ordered AmOBr0.5Cl0.5 in P21/m, No. 11 (superlattice period 2 + 2) was studied in PBEsol, where its largest spin moment on one atom equals 6.015 μB.

Within mBEEF, NbAs2 in C2/m (remark: doubtful: it includes the strain energy of another functional's geometry) is found to have a formation energy of -0.59 eV per atom.

Within BLYP, HfIr3Ni3Zr in Pmm2, No. 25 (superlattice period 1 + 1) (remark: doubtful: it includes the strain energy of another functional's geometry) is found to have a formation energy of -0.62 eV per atom.

Within PBEsol, B2In in P6/mmm, No. 191 is found to have an elastic constant C33 of 113.9 GPa, an elastic constant C44 of 28.15 GPa, a Poisson's ratio (Hill average) of 0.290, a longitudinal speed of sound in a polycrystal of 5.602 km/s, a transverse speed of sound in a polycrystal of 3.049 km/s and an elastic Debye temperature of 448.3 K.

Within PET-OMat-S (machine-learned potential), ordered CaHf0.5Ti0.5Sb2 in P21/m, No. 11 (superlattice period 2 + 2) is found to have a shear modulus (Hill average) of 25.35 GPa, a Young's modulus (Hill average) of 65.84 GPa, a Poisson's ratio (Hill average) of 0.299, a longitudinal speed of sound in a polycrystal of 3.830 km/s, a transverse speed of sound in a polycrystal of 2.052 km/s and an elastic Debye temperature of 226.4 K.

ordered Cs0.5Rb1.5PtBiSb in Cm, No. 8 (superlattice period 2 + 2) was studied in r²SCAN (remark: doubtful), where its hole mass (harmonic mean over directions) equals 0.344 m_e.

CoPdNi6Ge4 in P4mm (1 + 1 superlattice) was studied in r²SCAN, where its formation energy equals -0.25 eV per atom.

Within WC, ordered Zr0.5Ti0.5O2 in Pmma, No. 51 (superlattice period 2 + 2) is found to have a volume of 12.7 Å³ per atom.

Within SOGGA, Na2SiO3 in Cmc21 is found to have a volume of 12.9 Å³ per atom. Measurements on it find a volume of 12.58 Å³/atom (diffraction).

SiTi2 in P4/nmm, No. 129 was studied in PET-MAD-S 1.6 (machine-learned potential), where its shear modulus (Hill average) equals 56.16 GPa, its Young's modulus (Hill average) equals 146.3 GPa, its elastic constant C11 equals 155.2 GPa, its elastic constant C12 equals 115.3 GPa, its elastic constant C13 equals 78.79 GPa and its elastic constant C33 equals 269.7 GPa.

Within optPBE-vdW, an atomically thin sheet of InSb2Te4 is found to have a theoretical band gap of 0.00 eV.

Within BEEF-vdW, Cu3Au-type Ir3Ti is found to have a density of states within about 0.4 eV of the Fermi level of 0.746 states/eV per atom.

Within SevenNet-l3i5 (machine-learned potential), ordered Sr0.5Ca0.5IrO3 in Amm2, No. 38 (superlattice period 1 + 1) is found to have a shear modulus (Hill average) of 61.28 GPa, a Young's modulus (Hill average) of 161.6 GPa, a highest zone-centre vibration of the computed cell of 615.2 cm⁻¹, a Poisson's ratio (Hill average) of 0.319, a longitudinal speed of sound in a polycrystal of 5.269 km/s and a transverse speed of sound in a polycrystal of 2.719 km/s.

Within rev-vdW-DF2, 1T-niobium disulphide in P-3m1, No. 164 is found to have a volume of 18.9 Å³ per atom.

Within PET-OMAD-S (machine-learned potential), C2HfN2TaTi2 in Cm, No. 8 (superlattice period 1 + 1) is found to have a bulk modulus of 262 GPa.

FeRuV2 in Pmma, No. 51 (superlattice period 2 + 2) was studied in PBEsol+DMFT, where its largest lasting moment of a d shell in the paramagnet equals 0.946 μB, its largest instantaneous moment of a d shell equals 1.908 μB and its mass enhancement of the quasiparticles equals 1.908.

Within PBEsol+D3(BJ), ordered Ga0.5Al0.5Se0.5S0.5 in P3m1, No. 156 is found to have a theoretical band gap of 1.46 eV.

Within CAM-B3LYP, AgCdNaSSe in P3m1, No. 156 (superlattice period 2 + 2) is found to have a theoretical band gap of 3.32 eV.

Co3Ir3Ti2 in R-3m, No. 166 (superlattice period 2 + 2) was studied in r²SCAN, where its theoretical band gap equals 0.00 eV.

TaNbRu2Co2Pt2 in Pmmm (2 + 2 superlattice) was studied in r²SCAN, where its density equals 14.63 g/cm³, its mean distance to the nearest neighbour equals 2.657 Å, its lattice constant a equals 3.744 Å, its lattice constant b equals 3.771 Å, its lattice constant c equals 15.83 Å and its mean distance from Nb to its 12 nearest neighbours equals 2.705 Å.

tetragonal calcium tungsten oxide was studied in HSE06, where its volume equals 13.2 Å³ per atom. In experiments on it, the volume is 13.03 Å³/atom (diffraction).

Within r²SCAN, ordered Ta0.5Nb0.5Co3 in P4/mmm, No. 123 (superlattice period 1 + 1) is found to have a density of 11.15 g/cm³, a mean distance to the nearest neighbour of 2.546 Å, a lattice constant a of 3.601 Å, a lattice constant c of 7.203 Å, a mean distance from Ta to its 12 nearest neighbours of 2.547 Å and a mean distance from Nb to its 12 nearest neighbours of 2.546 Å.

Within PBEsol, ordered RhAl0.5In0.5 in R-3m, No. 166 (superlattice period 2 + 2) is found to have a volume of 14.8 Å³ per atom.

Cd2OTe in I-42d was studied in optB86b-vdW, where its density of states within about 0.4 eV of the Fermi level equals 0.211 states/eV per atom.